Calculations on ordered Cs₀.₅Na₀.₅HO (Pm) with DFT-PBEsol yield a volume of 18.0 Å³ per atom.
With DFT-PBE, we obtain for Ge₄MoV (P2₁/m) a volume of 15.8 Å³ per atom.
Calculations on KLiN₂Ti (P4̄m2) with PET-OMat-S (machine-learned potential) yield a volume of 15.6 Å³ per atom.
With rev-vdW-DF2, we obtain for IPPbSr (R3m) a volume of 33.1 Å³ per atom.
Calculations on Br₁₂Ir₂MnTi (C2) with rev-vdW-DF2 yield a volume of 27.1 Å³ per atom.
With DFT (LDA), we obtain for Sc₂SeTe₂ (R3̄m) a volume of 25.4 Å³ per atom.
With DFT-PBEsol, we obtain for B₂FeNi (Pmn2₁) a volume of 7.7 Å³ per atom.
Calculations on Tl2AlInSe4 (I-42m) with PET-OMat-S (machine-learned potential) yield a volume of 28.7 Å³ per atom.
Calculations on GeSiTi (C2/c) with PET-MAD-S 1.6 (machine-learned potential) yield a volume of 14.8 Å³ per atom.
With DFT-PBEsol, we obtain for tetragonal GeS2 (I-42d) a volume of 23.4 Å³ per atom. In experiments on GeS2 (I-42d), the volume is 22.88 Å³/atom (diffraction).
Calculations on ordered AlSb₀.₂₅As₀.₇₅ (P4̄3m) with r2SCAN+D3(BJ) yield a volume of 24.1 Å³ per atom.
With MACE-MPA-0 (machine-learned potential), we obtain for Ba₂O₆SnZr (Fm3̄m) a volume of 15.0 Å³ per atom.